First-principles data

## Sn3Se4Te2 (P-3m1)
PBE results
remark: doubtful
density of states within about 0.2 eV of the Fermi level: 0.305 states/eV per atom

## TaNbP2 (C2), +0.5% biaxial strain in the (010) plane
PBE results
longest distance from Nb to its first shell of neighbours: 2.556 Å
strain normal to the (010) plane: -0.449 %

## Co2C (Pnnm), +4.5% shear strain between [001] and [010]
PBEsol results
density of states within about 0.2 eV of the Fermi level: 0.947 states/eV per atom
energy relative to the unstrained cell: 5.942 meV/atom
shear stress: 4.736 GPa

## ThO2 (Fm-3m)
vdW-DF-cx results
volume: 14.4 Å³/atom
measured: volume 14.63 Å³/atom (diffraction)

## TiNiCuAl (P4mm), +2.4% (001) biaxial strain, out-of-plane dimension fixed
WC results
density of states within about 0.2 eV of the Fermi level: 0.847 states/eV per atom
mean Fermi velocity: 3.438 10⁵ m/s
spin polarisation near the Fermi level: 15.21 %
largest spin moment on one atom: 0.279 μB

## NbN (Fm-3m)
LAK results
density of states within about 0.2 eV of the Fermi level: 0.519 states/eV per atom

## ZrTaN2 (P-6m2), at a pressure of 2 GPa
LAK results
calculated band gap: 0.00 eV

## Au4InBi (R3), ε_[0001] = +1.5%, uniaxial
LDA results
volume: 19.9 Å³/atom